Simulation summary

orthorhombic MoB, pressure: 2.5 GPa / r²SCAN / atomic volume: 10.3 Å³/atom [measured: MoB (I41/amd) at ambient pressure: volume = 10.23 Å³/atom (diffraction)]
monoclinic Ti2VCN2 (C2), atomic ordering with C2 symmetry / GGA-PBE / mean density of states in a window of roughly ±0.4 eV centred on EF: 0.382 states/eV per atom / energy per atom referenced to the Immm atomic arrangement: -17.55 meV per atom
rhombohedral RuCoNi2 (R-3m) / LAK / total magnetic moment per atom: 1.04 μB/atom
Co2CuAl (P4/mmm) / EAM (force field) / atomic volume: 12.4 Å³/atom